Calculated properties

Within DFT (r2SCAN), La₂CuIn₃ (P6/mmm) is found to have a mean atomic volume of 27 Å3/atom.
Within DFT (r2SCAN), MnGa₂Si₃ (Cmmm) is found to have a magnetization M of 0.0 Bohr magnetons per atom.
Within hybrid DFT (HSE06), Cd₂BeTe₃ (Cmc2₁) is found to have a calculated minimum direct energy gap of 2.26 eV, a theoretical density of 5.64 g/cc and an E_hull (compound itself excluded from the hull) of 22 meV atom⁻¹.
Within DFT (r2SCAN), Nb₄Mn₆BeZn (P3̄m1) is found to have a largest atom-resolved magnetic moment of 2.93 μ_B, a spontaneous magnetization of 0.00 T, an absolute DOS spin polarization at EF of 0.00 % and an energy of the lowest non-ferromagnetic order relative to the ferromagnetic state of -208 meV per magnetic atom.
FeNi₃Ge₃As (Pm) was studied in DFT (r2SCAN), where its shear modulus μ equals 73 GPa and its Young modulus equals 186 GPa.
Within DFT (r2SCAN), Mn₂Ga₃ (P4/mmm) is found to have an incompressibility of 80 GPa.
Within r2SCAN+rVV10, Fe3TaSe5 (P-1) is found to have a formation energy per atom of -0.5 eV/atom.
Within r2SCAN+rVV10, BeFe(SCN)₄ (P2/m) is found to have a formation energy per atom of 0.1 eV/atom.
Within DFT (r2SCAN), the (201) surface of ZrNb₅C₅ (C2/m) is found to have a surface formation energy of 2.3 J/m2.
TiGeNbTe4 (Cm) was studied in r2SCAN+rVV10, where its formation energy per atom equals -0.4 eV/atom.
Co₂SnF₆ (C2/c) was studied in r2SCAN+U+rVV10, where its magnetization M equals 0.0 Bohr magnetons per atom.
CaCuMgVSe₄ (R3m) was studied in DFT (r2SCAN) (remark: the magnetic order is undecided), where its magnetization M equals 0.3 Bohr magnetons per atom.
CrSBr (Pmmn) was studied in r2SCAN+rVV10 fit to orders, where its magnon bandwidth W from a fit to the energies of magnetic configurations equals 81 meV, its paramagnetic Curie temperature θp by total-energy mapping of magnetic orders equals 330 K and its MFA critical temperature from a fit to different magnetic orderings equals 330 K. When it is measured, the highest magnon energy is 45 meV (roughly, by inelastic neutron scattering, on single crystals).
Within r2SCAN+U, Ba3VO4(PO4) (R3m) is found to have a calculated band-gap energy of 4.2 eV.
Within r2SCAN+U+rVV10, W₂MoO₇ (Cmmm) is found to have a magnetization M of 0.4 Bohr magnetons per atom.
Within DFT (r2SCAN), AgTiF6 (P-1) is found to have a stabilisation energy of the lowest-energy order found (collinear or non-collinear) with respect to the candidate's own magnetic order of 0.0 meV per magnetic atom, a frozen-geometry noncollinear (NCL) energy gain of 0.0 meV per magnetic atom, an energy gain of noncollinear order over the lowest collinear state of 0.0 meV per magnetic atom, an E(lowest coplanar or collinear) − E(noncoplanar) of 0.0 meV per magnetic atom, an energy of the FM state above the lowest magnetic order (collinear or noncollinear) of 5 meV per magnetic atom and a magnetization allowing for noncollinear spins of 0.00 T.
Be₄Mn₂B₂O₁₁ (Cc) was studied in hybrid DFT (HSE06), where its magnetization M equals 0.0 Bohr magnetons per atom.
Within DFT (r2SCAN), La₂NiN₂ (I4/mmm) is found to have a theoretical density of 7.11 g/cc, an E_hull (compound itself excluded from the hull) of -27 meV atom⁻¹, an E_coh per atom of 5.67 eV/atom and a D(EF) of 0.18 per eV per atom.
Cr2ZrSe5 (Cmc21) was studied in r2SCAN+rVV10, where its formation energy per atom equals -1.1 eV/atom.
Within DFT (r2SCAN), BaMgMnN₂ (P4/nmm) is found to have a formation energy per atom of -0.7 eV/atom.
Within r2SCAN+rVV10, Ge₅Te₃ (P2₁/m) is found to have a mean atomic volume of 29 Å3/atom.
The (10-10) surface of Li5NiN2 (P6/mmm) was studied in DFT (r2SCAN), where its work function Φ equals 1.8 eV.
RbBeSb (P2₁3) was studied in DFT (r2SCAN), where its formation energy per atom equals -0.2 eV/atom.
Within r2SCAN+U+rVV10, Ba4MgScRuMoO12 (Pmmn) is found to have a calculated band-gap energy of 1.2 eV.